Computed values

compound; symmetry; system; method; result; experiment
beta-PbO; Pbcm; -0.5% biaxial strain in the (100) plane; HSE; calculated minimum direct band gap 3.258 eV; unstrained PbO (P4/nmm): smallest direct gap 2.84 eV (300 K, optical absorption)
hexagonal BAs; P63/mmc; -; GGA-PBEsol; mean atomic volume 12.2 Å³/atom; BAs (F-43m): volume 13.63 Å³/atom (diffraction)